Simulation summary

Within r2SCAN, Ba1 Ca1 O9 Sr2 Ta2 (P-3m1) is found to have an average electron effective mass of 0.64 mₑ. Within PET-MAD-S 1.6 (machine-learned potential), trigonal BaSi₂ ([0001], [1-100] shear strain component = +1.8%) (remark: without LO-TO splitting) is found to have a highest optical phonon frequency at Γ of 411 cm^-1. When BaSi2 (orthorhombic, Pnma) is measured, the highest zone-centre phonon is 486 cm⁻¹ (film, Raman microscopy).